Calculated properties

r2SCAN with its own U and V predicts that manganosite (manganese monoxide) (cell and ions relaxed in r2SCAN+U) has a spin moment of Mn of 4.32 μB. In experiments on it, the ordered moment is 4.79 μB (for Mn).

rev-vdW-DF2 gives K2Mg(CO3)2 in R-3m a bulk modulus of 62 GPa. As measured, K2Mg(CO3)2 (R-3m) has a bulk modulus of 57 GPa (single crystal, synchrotron single-crystal XRD in a diamond-anvil cell).

LAK predicts that full-Heusler Co2VGa has a spin moment of Co of 1.55 μB and a spin moment of V of 0.18 μB.

PBE0 gives cubic BaB6 (barium hexaboride) in Pm-3m a formation energy of -0.47 eV per atom. In the lab, BaB6 (Pm-3m) shows a formation enthalpy of -79.6 kcal/mol, or -0.493 eV/atom (298 K).

r2SCANh predicts that β-iron disilicide has a Debye temperature of 789 K. As measured, FeSi2 (Cmce) has a Debye temperature of 630 K (0 K, calorimetric, heat capacity).

rev-vdW-DF2 gives tetragonal Cu2ZnSnSe4 (CZTSe) in I-42m (remark: the same as without the splitting, since it is a metal in rev-vdW-DF2) a highest phonon at Γ with LO-TO splitting of 217 cm⁻¹.

PBE0 gives GGG (gadolinium gallium garnet) an isotropic shear modulus of 88.0 GPa, an isotropic Young's modulus of 226 GPa, an isotropic Poisson's ratio of 0.281, an elastic constant C11 of 284 GPa, an elastic constant C12 of 116 GPa and an elastic constant C13 of 116 GPa. In experiments on it, the shear modulus is 88.41 GPa (garnet, single crystal, 293 K, Hill average of single-crystal constants, adiabatic, ultrasonic pulse), the Young's modulus is 222 GPa (garnet), the Poisson's ratio is 0.282 (garnet, single crystal, 293 K, Hill average of single-crystal constants, adiabatic, ultrasonic pulse), the C11 is 287.03 GPa (garnet, single crystal, 293 K) and the C12 is 116.01 GPa (garnet, single crystal, 293 K).

B3LYP predicts that honeycomb lithium iridate has a computed least direct gap of 1.99 eV. In experiments on Li2IrO3 (C2/m), the band gap is 0.34 eV (optical conductivity onset).

LAK predicts that B2 ScRh in Pm-3m has a formation energy of -1.06 eV per atom. In the lab, it shows a formation enthalpy of -189 kJ/mol, or -0.979 eV/atom.

HSE06 gives LiCrGe2O6 pyroxene a volume of 10.9 Å³ per atom. Experiment gives it a volume of 10.79 Å³/atom (295 K, diffraction).

r2SCANh predicts that NaBaP3O9 in P212121 has a computed least direct gap of 7.28 eV.

B3LYP gives CdO in Fm-3m a volume of 13.5 Å³ per atom. When it is measured, the volume is 12.95 Å³/atom (diffraction).

PBE0 gives alpha-MnS in Fm-3m (on the r2SCAN structure) a computed band gap of 3.59 eV.

PBE0 gives Co2FeGa in Fm-3m a magnetic moment of 1.39 μB per atom. Experimentally, it has a saturation moment per atom of 1.29 μB.

BEEF-vdW, with its ensemble's spread gives AuCu3-type TmIn3 a formation energy of -0.33 eV per atom.

PBE0 gives orthorhombic Ba3Ho2P4S16 in Pbcn a volume of 25.4 Å³ per atom. As measured, it has a volume of 24.58 Å³/atom (293 K, diffraction).

AM05 gives tetragonal Li2PbGeS4 in I-42m a lattice constant a of 6.518 Å and a lattice constant c of 7.751 Å. Experiment gives it a = 6.522, c = 7.76 Å (tetragonal, 173 K).

LAK predicts that Li2Pd3B in P4332 has a lattice constant a of 6.898 Å. When it is measured, a = 6.7 Å (polycrystal, electron diffraction).

RPBE predicts that tetragonal Sr3Cu2Sc2O5S2 in I4/mmm has a formation energy of -2.26 eV per atom.

SCAN gives scheelite-type hafnium germanate a lattice constant a of 4.846 Å and a lattice constant c of 10.481 Å. In the lab, it shows a = 4.862, c = 10.497 Å.

PBE0 gives cubic Be2C (beryllium carbide) in Fm-3m a bulk modulus of 213 GPa.

rVV10 gives W5Si3-type Cr5Si3 a formation energy of -0.22 eV per atom. In the lab, it shows a formation enthalpy of -270 kJ/mol.

r2SCAN, Reuss's bound, as under hydrostatic pressure predicts that rhombohedral Ca2N (dicalcium nitride) in R-3m has a bulk modulus of 34 GPa. Experiment gives it a bulk modulus of 45 GPa (synchrotron powder XRD in a diamond-anvil cell at room temperature).

r2SCAN with independent particles and HSE06's gap, where absorption reaches 1 per μm predicts that orthorhombic Tb4GaSbS9 in Aea2 (geometry: r2SCAN) (remark: 4f levels left out) has a computed optical gap of 3.19 eV. In experiments on it, the band gap is 2.44 eV (orthorhombic).